Calculations on GeBrI (C2/m) with r²SCAN+rVV10 yield a density of 4.739 g/cm³, a mean distance to the closest neighbouring atom of 2.806 Å, an a of 14.78 Å, a length of lattice vector b of 4.127 Å, a unit-cell parameter c of 7.078 Å and a ∠(a, c) of the conventional cell of 114.9 deg. Calculations on HfZr3Pt2N2 (P3m1) with r²SCAN yield a density of 11.49 g/cm³, a mean distance to the closest neighbouring atom of 2.413 Å, an a of 3.275 Å, a unit-cell parameter c of 13.54 Å and a mean bond length between the Pt site and its 12 nearest neighbours of 3.046 Å. With PBEsol, we obtain for NaK2PO4 (I-4) a density of 2.630 g/cm³, a mean distance to the closest neighbouring atom of 1.948 Å, an a of 5.923 Å, a unit-cell parameter c of 7.063 Å and a mean bond length between the P site and its 4 nearest neighbours of 1.560 Å. With HSE06, we obtain for BiLi2NaI6 (R3) a density of 4.632 g/cm³, a mean distance to the closest neighbouring atom of 3.006 Å, an a of 7.697 Å, a unit-cell parameter c of 21.11 Å and a mean bond length between the I site and its 4 nearest neighbours of 3.098 Å. Calculations on GaV2C (R3m) with r²SCAN yield a density of 6.485 g/cm³, a mean distance to the closest neighbouring atom of 2.178 Å, an a of 2.899 Å, a unit-cell parameter c of 19.38 Å and a mean bond length between the V site and its 3 nearest neighbours of 2.010 Å. When GaV2C (P63/mmc) is measured, the density is 6.39 g/cm³ (theoretical density from lattice parameters). With r²SCAN, we obtain for anti-Ruddlesden-Popper Ca4Sb2O (I4/mmm) a density of 3.874 g/cm³, a mean distance to the closest neighbouring atom of 2.688 Å, an a of 4.697 Å, a unit-cell parameter c of 16.31 Å and a mean bond length between the Sb site and its 9 nearest neighbours of 3.294 Å. Experiment gives it a = 4.677, c = 16.342 Å (diffraction). Calculations on K3AuO2 (Ibam) with HSE06 yield a density of 4.575 g/cm³, a mean distance to the closest neighbouring atom of 2.359 Å, an a of 6.011 Å, a length of lattice vector b of 11.81 Å, a unit-cell parameter c of 7.078 Å and a mean bond length between the Au site and its 2 nearest neighbours of 2.047 Å. Calculations on Cd3Mg2Se5 (R-3m) with r²SCAN yield a density of 5.882 g/cm³, a mean distance to the closest neighbouring atom of 2.788 Å, an a of 3.965 Å, a unit-cell parameter c of 48.57 Å and a mean bond length between the Se site and its 6 nearest neighbours of 2.804 Å. Calculations on Al2NbTi3 (P-3m1) with r²SCAN yield a density of 4.856 g/cm³, a mean distance to the closest neighbouring atom of 2.680 Å, an a of 4.580 Å, a unit-cell parameter c of 5.469 Å and a mean bond length between the Nb site and its 14 nearest neighbours of 2.937 Å. With r²SCAN, we obtain for PdV2SrS8 (P-3) a density of 3.502 g/cm³, a mean distance to the closest neighbouring atom of 2.259 Å, an a of 5.987 Å, a unit-cell parameter c of 8.436 Å and an average distance from the S site to the atoms in its nearest-neighbour shell of 2.256 Å. Calculations on AlZn2Ti3 (P4/mmm) with r²SCAN yield a density of 5.400 g/cm³, a mean distance to the closest neighbouring atom of 2.777 Å, an a of 2.815 Å, a unit-cell parameter c of 11.69 Å and a mean bond length between the Al site and its 12 nearest neighbours of 2.814 Å. With r²SCAN, we obtain for In4BP5 (R3m) a density of 4.503 g/cm³, a mean distance to the closest neighbouring atom of 2.383 Å, an a of 4.013 Å, a unit-cell parameter c of 49.57 Å and a mean bond length between the In site and its 4 nearest neighbours of 2.515 Å. Calculations on Al4Ag3CuMg4 (P2/m) with r²SCAN yield a density of 4.702 g/cm³, a mean distance to the closest neighbouring atom of 2.719 Å, an a of 5.414 Å, a length of lattice vector b of 5.298 Å, a unit-cell parameter c of 7.293 Å and a ∠(a, c) of the conventional cell of 91.16 deg. With r²SCAN, we obtain for Sr3BAsO3 (P63/mmc) a density of 4.193 g/cm³, a mean distance to the closest neighbouring atom of 2.059 Å, an a of 5.282 Å, a unit-cell parameter c of 13.00 Å and an average distance from the Sr site to the atoms in its nearest-neighbour shell of 2.588 Å. With r²SCAN, we obtain for Ni4ScSb (F-43m) a density of 8.316 g/cm³, a mean distance to the closest neighbouring atom of 2.553 Å, an a of 6.845 Å and a mean bond length between the Sc site and its 16 nearest neighbours of 2.869 Å. Calculations on In4Zn4SrBa3 (Pm) with r²SCAN yield a density of 5.856 g/cm³, a mean distance to the closest neighbouring atom of 3.024 Å, an a of 8.302 Å, a length of lattice vector b of 4.974 Å, a unit-cell parameter c of 8.384 Å and a ∠(a, c) of the conventional cell of 91.84 deg.